According to PET-MAD-S 1.6 (machine-learned potential), intermetallic Mg10TlCd [C2, No. 5] has an isotropic shear modulus μ (Hill approximation) of 18.43 GPa, a VRH Young's modulus of 47.86 GPa, an isotropic Poisson ratio (VRH) of 0.299, a polycrystalline longitudinal elastic wave velocity vl of 4.309 km s⁻¹, a S-wave velocity of the polycrystalline material of 2.309 km s⁻¹ and an elastic Debye temperature θD of 272.3 K. According to PBEsol, tetragonal As2BaNi2 [I4/mmm, No. 139] (16 GPa) has a volume strain εV of -16.35 %. According to LDA, rhombohedral perovskite AlLaO3 (+2% (11-20) biaxial strain) has an electron effective mass of 0.56 m0. At the PBE level, HfIr2NiSi4 [Pm] (-1.6% biaxial strain in the (010) plane) shows a lattice parameter a of 4.927 Å, a lattice constant b of 3.821 Å, a cell parameter along the c axis of 6.269 Å, a density of 10.48 g/cm^3, an average distance from each atom to its closest neighbor of 2.379 Å and a minimum distance from Hf to its nearest neighbors of 2.589 Å. At the PBEsol level, O2Ti(B) [C2/m, No. 12] (-1.5% uniaxial deformation along [010]) shows a lattice parameter a of 12.26 Å, a lattice constant b of 3.678 Å, a cell parameter along the c axis of 6.563 Å, a density of 3.753 g/cm^3, an average distance from each atom to its closest neighbor of 1.846 Å and a minimum distance from Ti to its nearest neighbors of 1.767 Å. In the lab, TiO2 (C2/m) shows a = 12.197, b = 3.754, c = 6.535 Å (on the paper's own axes). In the lab, unstrained TiO2 (TiO2(B), monoclinic, C2/m) shows a density of 3.73 g/cm³. According to Tersoff (force field), ordered Si0.5Ge0.5 [Pmma, No. 51] (-0.5% (001) biaxial strain) has a cell volume per atom of 21.2 Å³/atom. At the PW91 level, intermetallic NbMnCoAl [F-43m, No. 216] (-1% (001) biaxial strain) (remark: without LO-TO splitting) shows a top zone-centre optical mode of 332 cm^-1. At the RPBE level, Cd [Fm-3m, No. 225] (remark: doubtful) shows a ⟨vF⟩ of 14.66 10⁵ m/s. According to PBEsol, As4BGa2In [Pm, No. 6] (+3.6% (001) biaxial strain) has a cell volume per atom of 22.6 Å³/atom. According to PBEsol, NbWV2S8 [Imm2] has an E_form of -0.78 eV per atom. According to rev-vdW-DF2, ClGa2Sb [P-6m2, No. 187] has a lattice parameter a of 3.660 Å, a cell parameter along the c axis of 19.75 Å, a density of 4.301 g/cm^3 and an average distance from each atom to its closest neighbor of 2.621 Å. At the WC level, Y6AlC2Pb [P4/mmm] (-2% biaxial strain in the (001) plane) shows a DOS at the Fermi level of 0.307 states/eV per atom, a total energy per atom referenced to zero strain of 13.10 meV atom⁻¹ and a ⟨σ∥⟩ (tension positive) of -4.673 GPa.